First-principles data

ordered SnSe0.75S0.25 [Pm, monoclinic]; DFT-HSE06; calculated E_g^dir 1.35 eV; calculated band gap with SOC 0.96 eV; vs observed: SnSe0.75S0.25 (alloy, Pnma): band gap 0.94 eV (300 K), band gap 0.99 eV (77 K)
SiAsSe [P2_1/c, monoclinic]; r2SCAN+rVV10; net magnetization 0.00 μB per atom